compound	symmetry	system	observed	functional	remark	result
SrPbAsI	No. 25	at p = 0.5 GPa	-	PET-OMAD-S (machine-learned potential)	-	V/N 43.9 Å3/atom
TiCu2Al	No. 99	-	-	PBEsol	-	density of states within about 0.2 eV of the Fermi energy 0.621 states/eV per atom; average electron speed at the Fermi level 3.612 10⁵ m/s
Ba2AsSbS6	No. 225	-	-	LDA	-	heat of formation -1.00 eV/atom
zirconium(III) nitride (ZrN)	No. 225	constrained to the TiN lattice	unstrained ZrN (cubic rocksalt, Fm-3m): bulk modulus 249 GPa	PBE	-	K_0 624 GPa
BaFeO3	No. 221	ISPIN = 1	-	r2SCAN	doubtful	density of states within about 0.4 eV of the Fermi energy 1.083 states/eV per atom
PtPd7Si4	Pmm2	-	-	SevenNet-0 (machine-learned potential)	without LO-TO splitting	highest-frequency Γ mode without LO–TO splitting 332 cm^-1
BST 50/50 (BaSrTi2O6)	No. 6	uniaxial strain ε = -3% along [100]	-	PBE	doubtful	hole conductivity effective mass (directional harmonic mean) 1.323 m₀
inverse spinel MgGa2O4	Imma	-1.6% uniaxial strain along [010]	-	r2SCAN	-	strain energy E_s 2.327 meV/atom; uniaxial stress (tension positive) -4.645 GPa
SnGeS2Te2	No. 6	at p = 6 GPa	-	PBE+D3	-	V/N 22.5 Å3/atom
Mg4Zn3O7	R3m	+1% biaxial strain in the (0001) plane	-	PBEsol	-	V/N 9.6 Å3/atom
SnSi7C8	P3m1	-	-	HSE06@PBE	-	calculated band gap E_g 1.74 eV
B3 aluminium antimonide	-	-	smallest direct gap 2.3 eV (zincblende, 295 K, critical point E0, electroreflectance)	GW (G₀W₀@PBE)	-	calculated min. direct gap 2.165 eV
cubic BaTiO3	Pm-3m	-0.5% uniaxial strain along [110]	-	PBEsol	doubtful	hole conductivity effective mass (directional harmonic mean) 1.127 m₀
BiSbSeTe2	No. 12	under biaxial strain of -3% in the (100) plane	-	HSE06	-	calculated band gap E_g 0.40 eV
Y6PbSn	No. 123	-	-	PBE	-	density of states within about 0.2 eV of the Fermi energy 1.523 states/eV per atom; modulus of rigidity (Hill average) 23.27 GPa; E_VRH 60.42 GPa; C11 72.37 GPa; C12 38.55 GPa; C13 38.60 GPa
α-LiAlO2	R-3m	-	density 3.41 g/cm³ (α), a = 2.8, c = 14.216 Å (α)	PBEsol	-	ρ 3.400 g/cm³; avg. NN distance r_NN 1.962 angstrom; a 2.804 angstrom; unit-cell edge length c 14.19 angstrom; average of the 6 shortest interatomic distances from the Al site 1.916 angstrom
SrNi2Ge2	No. 139	-	-	PET-OMat-S (machine-learned potential)	-	V/N 18.1 Å3/atom
KI	Fm-3m	-	volume 44.09 Å³/atom (diffraction)	PET-OMAD-S+D3(BJ) (machine-learned potential)	-	V/N 39.8 Å3/atom
NbWSSe3	No. 156	under biaxial strain of -0.5% in the (0001) plane	-	PBE+D3(BJ)	-	a 3.294 angstrom; unit-cell edge length c 12.53 angstrom; ρ 7.698 g/cm³; avg. NN distance r_NN 2.519 angstrom; minimum first-shell distance around Se 2.548 angstrom; distance from Se to its farthest first-shell neighbor 2.572 angstrom
In2Ga2SbAs3	Pm	-	-	PBEsol	-	heat of formation -0.18 eV/atom
PtNiSi2	No. 6	-	-	PBEsol	-	a 7.847 angstrom; b-axis length 3.484 angstrom; unit-cell edge length c 7.873 angstrom; ρ 9.601 g/cm³; avg. NN distance r_NN 2.329 angstrom; lattice angle β of the conventional cell 95.03 deg
BaCaNb2O6	No. 123	under biaxial strain of -0.75% in the (110) plane	-	revPBE	doubtful	density of states within about 0.2 eV of the Fermi energy 0.242 states/eV per atom
BaYMn2O5	No. 123	-	-	PET-OMat-S (machine-learned potential)	not the ground state; without LO-TO splitting	highest-frequency Γ mode without LO–TO splitting 532 cm^-1
NaBiZr2O6	No. 38	-	-	GW (G₀W₀@PBEsol)	-	calculated min. direct gap 5.039 eV